At the HSE06 level, Ca2InGaN2 (space group P4mm) (at 6 GPa) shows a density of states within about 0.2 eV of the Fermi level of 0.105 states/eV per atom.
At the HSE06 level, TiW (space group Imma) shows a density of states within about 0.2 eV of the Fermi level of 0.821 states/eV per atom and a mean Fermi velocity of 4.142 10⁵ m/s.
According to revTPSS, CuPd (space group P-6m2) has a density of states within about 0.2 eV of the Fermi level of 0.482 states/eV per atom and a mean Fermi velocity of 6.105 10⁵ m/s.
At the optPBE-vdW level, In2Ga3P2As3 (space group Imm2) shows a calculated band gap of 0.00 eV.
At the GFN1-xTB (tight binding) level, Cu2CdCl4 (space group P-42m, #111) shows a shear modulus (Hill average) of 6.35 GPa, a Young's modulus (Hill average) of 17.30 GPa, an elastic constant C11 of 23.91 GPa, an elastic constant C12 of 17.39 GPa and an elastic constant C13 of 19.52 GPa.
At the PET-OMAD-S (machine-learned potential) level, Ti2W3 (space group R-3m, #166) (remark: without LO-TO splitting) shows a highest zone-center phonon frequency of 281 cm-1.
According to vdW-DF-cx, CuHf2Bi3 (space group P-4m2) has a formation energy of -0.05 eV/atom.
At the BLYP level, AuGeAs2 (space group C2/m, #12) (pressure: 10 GPa) shows a volume of 19.9 Å³/atom.
In experiments on ZnO (P63mc), the highest zone-centre phonon is 552 cm⁻¹ (the silent B1 mode, at 10 K, by inelastic neutron scattering, on a single crystal). At the HSE06 level, wurtzite ZnO (space group P63mc) (+4.5% shear strain between [1-100] and [11-20]) (remark: without LO-TO splitting) shows a highest zone-center phonon frequency of 549 cm-1.
According to r2SCAN, Li7TaO6 (space group R3, #146) (+2.4% strain along [0001], no Poisson relaxation) has a static dielectric constant of 13.5.
According to PBEsol+SOC, ScGe2 (space group Cmcm, #63) (+2.4% uniaxial deformation along [001]) has a density of states within about 0.2 eV of the Fermi level of 0.400 states/eV per atom.
At the MACE-MPA-0 (machine-learned potential) level, Pb2ZnSeS2 (space group C2/c, #15) (remark: without LO-TO splitting) shows a highest zone-center phonon frequency of 294 cm-1.
According to PBEsol, Cd2Cu (space group P4/mmm) (remark: without LO-TO splitting) has a highest zone-center phonon frequency of 168 cm-1.
In experiments on Al (Fm-3m), the volume is 16.60 Å³/atom (diffraction). According to PBEsol, Al (space group R-3m, #166) has a volume of 16.2 Å³/atom.
According to r2SCAN, Ni2AuIn (space group P4/mmm) has a Drude plasma energy (mean over directions) of 3.589 eV, a Drude plasma energy (in the basal plane) of 3.199 eV, a Drude plasma energy (along c) of 4.264 eV, a resistivity times mean free path, ρλ (mean over directions) of 21.81 10⁻¹⁶ Ω m², a resistivity times mean free path, ρλ (in the basal plane) of 25.68 10⁻¹⁶ Ω m² and a resistivity times mean free path, ρλ (along c) of 16.77 10⁻¹⁶ Ω m².
According to SCAN+rVV10, SrCaS2 (space group R-3m, #166) has a hole mass (harmonic mean over directions) of 0.536 m_e.
According to PBEsol, Al2GeS (space group I-42d) has a mean electron effective mass of 0.31 m_e.
At the PBEsol level, Cu3PSe4 (space group I-42m, #121) shows a shear modulus (Hill average) of 28.04 GPa, a Young's modulus (Hill average) of 74.84 GPa, an elastic constant C11 of 99.96 GPa, an elastic constant C12 of 62.04 GPa, an elastic constant C13 of 64.59 GPa and an elastic constant C33 of 95.36 GPa.
According to PET-OMat-S (machine-learned potential), LaPtSi (space group I4_1md, #109) (ε_biax = -1.5% in the (001) plane) has a volume of 22.1 Å³/atom.
According to r2SCAN, Mo2GaC MAX phase (space group P6_3/mmc, #194) (+1% uniaxial deformation along [1-100]) has a volume of 13.3 Å³/atom.
At the SevenNet-0 (machine-learned potential) level, Zr2VN3 (space group Amm2, #38) (remark: without LO-TO splitting) shows a highest zone-center phonon frequency of 522 cm-1.
At the HSE06 level, Zr3HfN4 (space group Pmm2, #25) shows a calculated band gap of 0.00 eV.
At the r2SCAN level, Ti2InS (space group R3m, #160) shows a formation energy of -0.90 eV/atom.
At the PBEsol level, ZrTiW2N2 (space group Amm2, #38) shows a formation energy of -0.79 eV/atom.
According to r2SCAN, BiSbIn2O6 (space group R3, #146) has a mean electronic relative permittivity of 4.684, a long-wavelength refractive index (mean over directions) of 2.164 and a birefringence (extraordinary less ordinary index) of -0.075.
According to r2SCAN+rVV10, SnSi3Ge6 (space group Cm, #8) ([010]–[100] shear strain: +3.38%) has a calculated smallest direct gap of 0.775 eV.
According to HSE06, EuIn2O4I (space group P4/mmm, #123) has a net magnetic moment of 0.75 μB/atom.
According to r2SCAN, TiNi5 (space group Cmmm) (-3% uniaxial strain along [001]) has a volume of 11.0 Å³/atom.
At the HSE12s level, V6N (space group P-31m, #162) shows a density of states within about 0.2 eV of the Fermi level of 0.883 states/eV per atom.
According to CHGNet 0.3.0 (machine-learned potential), Ru2Co2Ni (space group P2/m, #10) (ε_biax = -1% in the (001) plane) (remark: without LO-TO splitting) has a highest zone-center phonon frequency of 238 cm-1.
At the GAM level, Sr2AuSb (space group Amm2, #38) (remark: doubtful: it relaxed to a cell whose proportions differ from the given one's by over 8%) shows a volume of 35.0 Å³/atom.
At the LDA level, tetragonal SnO shows a density of states within about 0.2 eV of the Fermi level of 0.075 states/eV per atom.